{"formula": "RhSbTe", "sg": "P213", "xc": "optB86b-vdW", "mass density [g/cm^3]": 8.74, "energy relative to the most stable decomposition products [meV per atom]": -62, "experiment": "RhSbTe (pyrite type): density = 8.96 g/cm³ (298 K, X-ray density)"}
{"formula": "orthorhombic LaLuO3", "xc": "r2SCAN", "mass density [g/cm^3]": 8.21, "energy relative to the most stable decomposition products [meV per atom]": -12, "energy of cohesion [eV/atom]": 7.14}
{"formula": "Zr2OsPtSb2", "sg": "P-4m2", "xc": "r2SCAN+rVV10", "effective mass of electrons [m0]": 1.08}
{"formula": "Si5H3Cl", "sg": "P3", "xc": "derived from a calculation of effective masses (r2SCAN on HSE06+D3's structure, without spin-orbit coupling)", "⟨mh*⟩ parallel to the layers (r²SCAN) [m0]": 0.49}
{"formula": "CsBa3Ge4", "sg": "Pmm2", "xc": "r2SCAN", "mean atomic volume [Å^3/atom]": 34.8}
{"formula": "NbO(PO4)", "sg": "P4/nmm", "case": "temperature: 600", "xc": "PBEsol", "lattice thermal conductivity along the most conductive direction at 600 K from the Boltzmann transport equation with PBEsol [W m-1 K-1]": 6.23, "average lattice thermal conductivity of the isotopically pure crystal at 600 K (BTE, PBEsol) [W m-1 K-1]": 5.83, "four-phonon scattering fraction for heat-carrying phonons at 600 K (BTE, PBEsol) [%]": 22, "phonon mean free path at 50% cumulative lattice thermal conductivity at 600 K (BTE, PBEsol) [nm]": 8.0}
{"formula": "Zn3GeP2S2", "sg": "Pmc21", "xc": "a calculation of effective masses (r2SCAN on HSE06's structure, without spin-orbit coupling)", "effective hole mass mh* along the direction of smallest mass [m0]": 0.22, "highest hole effective mass in any crystal direction [m0]": 12.72, "vertical energy spacing from the valence band edge to the next band below [eV]": 0.32, "minimum interband spacing to the next-higher band over near-edge electron states [eV]": 0.07, "minimum VB1–VB2 splitting over states near the VBM [eV]": 0.25, "average effective mass of the heavier carrier (r2SCAN) [m0]": 0.53}
{"formula": "LiDyTi2O6", "sg": "R3", "xc": "r2SCAN, for one domain at 0 K", "abs(d33) [pC/N]": 18.4}
{"formula": "InAl3Se4", "sg": "R3m", "xc": "r2SCAN+rVV10 with independent particles and HSE06's gap, where absorption reaches 1 per μm", "remark": "0.92 eV above the gap", "optical absorption edge taken at α = 1 μm⁻¹ [eV]": 2.79}
{"formula": "KAuO2", "sg": "Cmcm", "xc": "HSE06", "computed minimum direct energy gap [eV]": 3.85, "mass density [g/cm^3]": 5.65, "energy relative to the most stable decomposition products [meV per atom]": -120, "experiment": "KAuO2 (Pmmm): density = 7.06 g/cm³ (X-ray powder diffraction)"}
{"formula": "NaZn2Cl5", "sg": "P21", "xc": "r2SCAN+rVV10", "static dielectric constant κ": 5.4}
{"formula": "Li2CuGe2", "sg": "I41/amd", "xc": "PBEsol", "ρph(300 K) along the most conductive axis [μΩ cm]": 12.01, "maximum-to-minimum directional resistivity ratio": 1.41, "phonon-limited electrical resistivity at 77 K from the Ziman formula [μΩ cm]": 1.79, "phonon-limited TCR at 300 K [% per K]": 0.38, "electron mean free time in the Drude model at 300 K [fs]": 14.3, "PBEsol plasma energy [eV]": 5.07}
{"formula": "inverse perovskite Sc3AlN", "xc": "r2SCAN, Reuss's bound at 300 K", "Reuss bulk modulus KR at 300 K (r2SCAN) [GPa]": 111.6}
{"formula": "RhSb2", "sg": "Pa-3", "xc": "r2SCAN", "mean atomic volume [Å^3/atom]": 22.2, "experiment": "RhSb2 (P21/c): volume = 21.58 Å³/atom (diffraction)"}
{"formula": "Mg2ZnAsN", "sg": "P4/mmm", "xc": "r2SCAN", "computed minimum direct energy gap [eV]": 0.35}
{"formula": "Tl3I2Br", "sg": "Cmmm", "xc": "r2SCAN+rVV10", "mass density [g/cm^3]": 6.82, "energy relative to the most stable decomposition products [meV per atom]": 44, "energy of cohesion [eV/atom]": 2.66}